Simulation summary

[TASK] lithium rhodium oxide Li3RhO4 in No. 65, +2% biaxial strain in the (010) plane: largest spin moment on one atom = 1.088 μB
[hybrid DFT (HSE06)] manganese cadmium selenide MnCd3Se4 in No. 111, on the lattice of MnHg3Se4: largest spin moment on one atom = 4.493 μB
[hybrid DFT (HSE06)] vanadium(III) fluoride in No. 221: largest spin moment on one atom = 1.915 μB
[DD-RSH-CAM] lithium ruthenium fluoride LiRuF6 in No. 149, -1.2% biaxial strain in the (0001) plane: largest spin moment on one atom = 2.104 μB
[DFT (r2SCAN)] CdNiC2O6 in R-3, -2% biaxial strain in the (0001) plane: largest spin moment on one atom = 1.706 μB, energy relative to the unstrained cell = 6.262 meV/atom, mean in-plane stress, positive in tension = -4.970 GPa
[PBEsol+SOC] iron(III) tantalate in No. 119: largest spin moment on one atom = 3.719 μB, largest orbital moment on one atom, in size = 0.026 μB [expt.: FeTaO4 (P42/mnm): ordered moment = 2.96 μB (for Fe, 77 K)]
[DD-PBE0] PbMnBr2I2 in C2/m: largest spin moment on one atom = 4.627 μB
[PBEsol+SOC] nickel orthosilicate spinel, -1.6% biaxial strain in the (110) plane: largest spin moment on one atom = 1.553 μB, largest orbital moment on one atom, in size = 0.144 μB [expt.: unstrained Ni2SiO4 (Pnma): ordered moment = 2.08 μB (for Ni, 2 K, neutron powder diffraction)]
[WC] silver manganese indium telluride AgMnInTe3 in No. 1, -1.5% biaxial strain in the (100) plane: largest spin moment on one atom = 4.163 μB
[HSE06+D3(BJ)] WV3S8 in P-6m2, on the lattice of WMo3S8: largest spin moment on one atom = 1.024 μB
[r²SCANh] indium iron bromide InFeBr6 in No. 2: largest spin moment on one atom = 3.966 μB
[r²SCAN+D3(BJ)-ATM] francium osmium fluoride FrOsF6 in No. 166, +2% biaxial strain in the (10-10) plane, other dimensions held: largest spin moment on one atom = 1.676 μB, energy relative to the unstrained cell = 1.679 meV/atom, mean in-plane stress, positive in tension = 0.654 GPa
[r²SCAN+rVV10+SOC] FeC2N2S2 in No. 12, -1.5% uniaxial strain along [100] (remark: not the ground state): largest spin moment on one atom = 3.552 μB, largest orbital moment on one atom, in size = 0.049 μB [expt.: unstrained FeC2N2S2 (C2/m): ordered moment = 4.95 μB (for Fe, 10 K, neutron powder diffraction)]
[DFT-LDA] chromium(III) chloride in No. 167: largest spin moment on one atom = 2.577 μB [expt.: CrCl3 (vacancy-ordered CdCl2 type): ordered moment = 3 μB (for Cr)]
[DFT-LDA] francium ruthenium chloride FrRuCl6 in No. 148 (remark: not the ground state): largest spin moment on one atom = 1.733 μB
[HSE12s] MoGeO2 in No. 12, on the lattice of MoSnO2: largest spin moment on one atom = 1.868 μB
[hybrid DFT (HSE06)] copper aluminum nickel oxide Cu3AlNi2O6 in No. 12: largest spin moment on one atom = 0.934 μB, energy of mixing from CuNiO2 and CuAlO2 in the R-3m structure = 0.305 meV/atom
[HSE12] nickel scandium sulfide NiSc2S4 in No. 12 (remark: not the ground state): largest spin moment on one atom = 1.616 μB
[r²SCAN+rVV10] Cd2MnS3 in P63mc, on the lattice of Cd2ZnS3: largest spin moment on one atom = 4.376 μB
[DFT (PBEsol)] MnTe in Cmc21: largest spin moment on one atom = 4.124 μB [expt.: MnTe (NiAs type, P63/mmc): ordered moment = 5 μB (for Mn)]
[HISS] Mn6SSe2Te3 in No. 6 (remark: not the ground state): largest spin moment on one atom = 4.674 μB
[hybrid DFT (HSE06)] SrMoF6 in P312, +1.6% biaxial strain in the (11-20) plane: largest spin moment on one atom = 1.275 μB
[DFT (r2SCAN)] Cu2CoSnS4 in I-42m (remark: not the ground state): largest spin moment on one atom = 2.319 μB
[vdW-DF-C09] potassium hexafluoroosmate(V) in No. 166: largest spin moment on one atom = 2.014 μB